Computed values

BEEF-vdW gives orthorhombic ZnCu2GeTe2S2 (space group #42) a mean density of states in a window of roughly ±0.4 eV centred on EF of 0.202 states/eV per atom and a ΔE_mix vs. I-42m Cu2ZnGeTe4 and I-42m Cu2ZnGeS4 of 58.01 meV per atom.

mBJ predicts that rhombohedral GaBP2 (space group #160) (+1% biaxial strain parallel to (10-10)) has a calculated minimum vertical band gap of 1.869 eV.

PET-OMAD-S (machine-learned potential) predicts that rhombohedral intermetallic NbAl3 (space group #166) has an atomic volume of 15.5 Å³/atom.

r²SCAN gives rhombohedral K4CdP2 (potassium cadmium phosphide) (space group #166) (remark: without LO-TO splitting) a highest phonon wavenumber at q = 0 (without LO–TO splitting) of 344 cm^-1. Experimentally, it has a highest zone-centre phonon of 355 cm⁻¹ (powder, far-infrared absorption).

PET-MAD-S 1.6 (machine-learned potential) predicts that monoclinic SrTlGaP2 (strontium thallium gallium phosphide) (space group #12) has a Voigt–Reuss–Hill shear modulus of 36.75 GPa, a VRH Young's modulus of 89.27 GPa, a max. Γ phonon freq. (computed cell) of 306.7 cm^-1, a ΔE_mix vs. R-3m SrGa2P2 and R-3m SrTl2P2 of -17.03 meV per atom, a ν (Hill average) of 0.215 and a longitudinal sound velocity vl (polycrystalline) of 4.250 km/s.

PET-OMat-S (machine-learned potential) predicts that tetragonal SiO2 (space group #141) (remark: without LO-TO splitting) has a highest phonon wavenumber at q = 0 (without LO–TO splitting) of 901 cm^-1. When SiO2 (P42/mnm) is measured, the highest zone-centre phonon is 966.2 cm⁻¹ (Raman).

OFR2 predicts that rhombohedral Zn3La3Si2Ge (space group #155) has an E_f of -0.73 eV atom⁻¹.

HSE06 gives rocksalt ScN a calculated electronic band gap of 0.93 eV. In experiments on it, the band gap is 0.9 eV.

PET-OMAD-S (machine-learned potential) predicts that monoclinic MgCd3Se4 (magnesium cadmium selenide) (space group #8) has an atomic volume of 27.7 Å³/atom.

r²SCAN predicts that L21 SnCo2Sc (external pressure of 15 GPa) has a magnetic moment per atom of 0.26 μB per atom. As measured, SnCo2Sc (Fm-3m) at ambient pressure has a saturation moment per atom of 0.255 μB (at 4.2 or 5 K).

WC gives hexagonal BaAuP (barium gold phosphide) (space group #194) an E_f of -0.96 eV atom⁻¹.

SevenNet-l3i5 (machine-learned potential) gives tetragonal Sc2Sr2Si2O (space group #139) a compression modulus of 56 GPa.

r²SCAN predicts that cubic intermetallic ZrNbVW (space group #216) (constrained to the TiNbVW lattice) has a mean density of states in a window of roughly ±0.2 eV centred on EF of 1.311 states/eV per atom, an avg. Fermi velocity vF of 4.592 10⁵ m/s, a direction-averaged Drude plasma frequency of 7.274 eV and a direction-averaged ρλ of 4.929 10⁻¹⁶ Ω m².

optB88-vdW gives monoclinic Lu2Ti2O7 (lutetium titanium oxide) (space group #12) (+3% uniaxial strain parallel to [001]) an atomic volume of 14.6 Å³/atom.

PBEsol predicts that hexagonal MoN2 (molybdenum nitride) (space group #194) (external pressure of 10 GPa) has an atomic volume of 9.0 Å³/atom.

r²SCAN predicts that monoclinic ZnMg3SeTe3 (space group #8) (-1.5% biaxial strain parallel to (100)) (remark: without LO-TO splitting) has a highest phonon wavenumber at q = 0 (without LO–TO splitting) of 296 cm^-1.